First-principles data

orthorhombic Fe2PdNiB2 (Fmm2)
functional: PET-OMat-S (machine-learned potential)
remark: without LO-TO splitting
highest phonon wavenumber at q = 0 (without LO–TO splitting): 483 cm⁻¹

Cr2Tl (I4/mmm)
functional: LDA
remark: without LO-TO splitting
highest phonon wavenumber at q = 0 (without LO–TO splitting): 339 cm⁻¹

rhombohedral CaMgFe4O8 (R3m)
functional: rigid-ion Morse (force field)
remark: without LO-TO splitting
highest phonon wavenumber at q = 0 (without LO–TO splitting): 819 cm⁻¹

zinc-blende BP (F-43m), -1.5% biaxial strain in the (111) plane
functional: PBEsol
remark: without LO-TO splitting
highest phonon wavenumber at q = 0 (without LO–TO splitting): 838 cm⁻¹
observed: unstrained BP (zinc blende, F-43m): highest zone-centre phonon 794 cm⁻¹ (300 K, Raman scattering)

In3PAs2 (I-4m2), -1.5% biaxial strain in the (001) plane
functional: SevenNet-l3i5 (machine-learned potential)
remark: without LO-TO splitting
highest phonon wavenumber at q = 0 (without LO–TO splitting): 315 cm⁻¹

fluorite-type CuAl2 (Fm-3m)
functional: PET-MAD-S 1.6 (machine-learned potential)
remark: without LO-TO splitting
highest phonon wavenumber at q = 0 (without LO–TO splitting): 282 cm⁻¹

trigonal Cu2GaAl2 (P3m1)
functional: PET-OMat-S (machine-learned potential)
remark: without LO-TO splitting
highest phonon wavenumber at q = 0 (without LO–TO splitting): 316 cm⁻¹

rhombohedral ordered InSe0.5S0.5 (R3m)
functional: PET-OMat-S+D3(BJ) (machine-learned potential)
remark: without LO-TO splitting
highest phonon wavenumber at q = 0 (without LO–TO splitting): 259 cm⁻¹

cubic perovskite KNbO3, +2% biaxial strain in the (001) plane, other dimensions held
functional: PBEsol
remark: without LO-TO splitting
highest phonon wavenumber at q = 0 (without LO–TO splitting): 471 cm⁻¹
observed: unstrained KNbO3 (cubic, Pm-3m): highest zone-centre phonon 826 cm⁻¹ (710 K, LO3 mode, IR reflectance)

cubic RuCuAl (F-43m), -1.5% biaxial strain in the (111) plane
functional: PBE
remark: without LO-TO splitting
highest phonon wavenumber at q = 0 (without LO–TO splitting): 280 cm⁻¹

rhombohedral InSbSeTe2 (R3m)
functional: PET-OMat-S+D3(BJ) (machine-learned potential)
remark: without LO-TO splitting
highest phonon wavenumber at q = 0 (without LO–TO splitting): 173 cm⁻¹

hexagonal AlCu (P-6m2), +2.4% biaxial strain in the (0001) plane
functional: EAM (force field)
remark: doubtful: it relaxed to a cell whose proportions differ from the given one's by over 8%; without LO-TO splitting
highest phonon wavenumber at q = 0 (without LO–TO splitting): 294 cm⁻¹

trigonal Y2CdSe4 (P3m1)
functional: PBEsol
remark: without LO-TO splitting
highest phonon wavenumber at q = 0 (without LO–TO splitting): 314 cm⁻¹

cubic AgCuPdSb (F-43m)
functional: WC
remark: without LO-TO splitting
highest phonon wavenumber at q = 0 (without LO–TO splitting): 154 cm⁻¹

Au4GaPb (R3)
functional: PET-OMat-S (machine-learned potential)
remark: without LO-TO splitting
highest phonon wavenumber at q = 0 (without LO–TO splitting): 162 cm⁻¹

akimotoite (MgSiO3) (R-3), -2% uniaxial strain along [0001]
functional: PBEsol
remark: without LO-TO splitting
highest phonon wavenumber at q = 0 (without LO–TO splitting): 788 cm⁻¹
observed: unstrained MgSiO3 (R-3): highest zone-centre phonon 802 cm⁻¹ (powder, 293 K, Raman spectroscopy)

tetragonal NaFeAs (P4/nmm), +2% uniaxial strain along [001]
functional: PET-OMat-S (machine-learned potential)
remark: without LO-TO splitting
highest phonon wavenumber at q = 0 (without LO–TO splitting): 274 cm⁻¹
observed: unstrained NaFeAs (P4/nmm): highest zone-centre phonon 281 cm⁻¹ (single crystal, polarised Raman scattering)

cubic TiPd3 (Pm-3m), on the lattice of TiRh3
functional: PBE
remark: without LO-TO splitting
highest phonon wavenumber at q = 0 (without LO–TO splitting): 235 cm⁻¹

anti-K2NiF4-type Ba4Sb2O
functional: MACE-MPA-0+D3(BJ) (machine-learned potential)
remark: without LO-TO splitting
highest phonon wavenumber at q = 0 (without LO–TO splitting): 183 cm⁻¹

orthorhombic ordered Sn0.25Si0.75 (Fmm2), +1.5% biaxial strain in the (010) plane
functional: SevenNet-l3i5 (machine-learned potential)
remark: without LO-TO splitting
highest phonon wavenumber at q = 0 (without LO–TO splitting): 410 cm⁻¹

3R-CuInO2
functional: PBEsol
remark: without LO-TO splitting
highest phonon wavenumber at q = 0 (without LO–TO splitting): 656 cm⁻¹
observed: highest zone-centre phonon 678 cm⁻¹ (3-layer polytype, powder, Raman)

hexagonal MoP, -2% uniaxial strain along [11-20]
functional: PBE
remark: without LO-TO splitting
highest phonon wavenumber at q = 0 (without LO–TO splitting): 403 cm⁻¹
observed: unstrained MoP (P-6m2): highest zone-centre phonon 409 cm⁻¹ (single crystal, Raman at room temperature)

monoclinic Hf5Pt3Si8 (Pm)
functional: PET-OMAD-S (machine-learned potential)
remark: without LO-TO splitting
highest phonon wavenumber at q = 0 (without LO–TO splitting): 431 cm⁻¹

tetragonal Pb2SnTiO6 (P4mm)
functional: SevenNet-l3i5 (machine-learned potential)
remark: without LO-TO splitting
highest phonon wavenumber at q = 0 (without LO–TO splitting): 704 cm⁻¹

YRh3C (Pm-3m), +1.5% uniaxial strain along [111]
functional: PBEsol
remark: without LO-TO splitting
highest phonon wavenumber at q = 0 (without LO–TO splitting): 382 cm⁻¹

monoclinic AlTaN2O (C2/m)
functional: PBEsol
remark: without LO-TO splitting
highest phonon wavenumber at q = 0 (without LO–TO splitting): 879 cm⁻¹

trigonal ordered CdSe0.25Te0.75 (P3m1), +2% biaxial strain in the (0001) plane, other dimensions held
functional: bond-order (force field)
remark: without LO-TO splitting
highest phonon wavenumber at q = 0 (without LO–TO splitting): 199 cm⁻¹

tetragonal Zr2TiSiO8 (I-4m2)
functional: rigid-ion Morse (force field)
remark: without LO-TO splitting
highest phonon wavenumber at q = 0 (without LO–TO splitting): 1026 cm⁻¹

monoclinic In3Ga3PSb5 (Cm)
functional: PET-OMAD-S (machine-learned potential)
remark: without LO-TO splitting
highest phonon wavenumber at q = 0 (without LO–TO splitting): 320 cm⁻¹

hexagonal InGaTe3 (P6_3/mmc)
functional: SevenNet-0 (machine-learned potential)
remark: without LO-TO splitting
highest phonon wavenumber at q = 0 (without LO–TO splitting): 194 cm⁻¹

hexagonal ordered AlSe0.5S0.5 (P-6m2), +1.6% biaxial strain in the (0001) plane
functional: PBE+D3(BJ)
remark: without LO-TO splitting
highest phonon wavenumber at q = 0 (without LO–TO splitting): 473 cm⁻¹

monoclinic HfSnS4 (P2/m)
functional: SevenNet-l3i5+D3(BJ) (machine-learned potential)
remark: without LO-TO splitting
highest phonon wavenumber at q = 0 (without LO–TO splitting): 326 cm⁻¹